HgZn3S4 [P3m1], -2% biaxial strain in the (10-10) plane | GGA-PBEsol | mean atomic volume 20.2 A^3/atom
ordered Sn<sub>0.5</sub>Ge<sub>0.5</sub> [Imm2], +1% biaxial strain in the (001) plane | GGA-PBE | mean atomic volume 30.2 A^3/atom
Ge2 Mo1 Si2 W1 [Amm2], +3% biaxial strain in the (001) plane | r²SCAN | mean atomic volume 14.9 A^3/atom
LuGa3 [Pm-3m], +4.5% uniaxial strain along [111] | PET-OMat-S (machine-learned potential) | mean atomic volume 19.3 A^3/atom; vs lab value: unstrained LuGa3 (Pm-3m): volume = 18.11 Å³/atom (diffraction)
silicon carbide (SiC) [P-6m2] | rev-vdW-DF2 | mean atomic volume 13.8 A^3/atom; vs lab value: SiC (R3m): volume = 10.36 Å³/atom (diffraction)
cristobalite-type germanium dioxide [P4<sub>1</sub>2<sub>1</sub>2] | r²SCAN | mean atomic volume 14.7 A^3/atom; vs lab value: GeO2 (P42/mnm): volume = 9.21 Å³/atom (diffraction)
gallium antimonide (GaSb) | LDA | mean atomic volume 27.8 A^3/atom
O2 Pb1 S1 Ti1 [P4/mmm], at 5 GPa | PET-OMat-S (machine-learned potential) | mean atomic volume 15.1 A^3/atom